DFT results

At the GW (G₀W₀@r2SCAN) level, delta-vanadium oxyphosphate (+2% uniaxial strain along [001], other dimensions held) shows a calculated smallest direct gap of 3.828 eV.
According to r²SCAN, hexagonal Zr6CrSb2 (P-62m) has a volume of 21.5 Å³ per atom.
According to DD-RSH-CAM, C17H15NO4 (P1) (at 3 GPa) has a calculated band gap of 4.62 eV.
According to r²SCAN, orthorhombic Ir2NiCuAl4 (Amm2) has a volume of 13.0 Å³ per atom.
At the MGGAC level, Chevrel-phase NpMo6Se8 shows a largest spin moment on one atom of 3.417 μB.
At the HSE06+D3 level, CO2 (P42/mnm) (at 1 GPa) shows a volume of 13.7 Å³ per atom. In experiments on CO2 (Pa-3) at ambient pressure, the volume is 14.82 Å³/atom (150 K, diffraction).
At the HSE level, orthorhombic Mg2VO3 (Immm) shows a volume of 9.5 Å³ per atom.
According to GGA-PBEsol, monoclinic TiWNiCu (Pm) has a density of states within about 0.2 eV of the Fermi level of 0.675 states/eV per atom.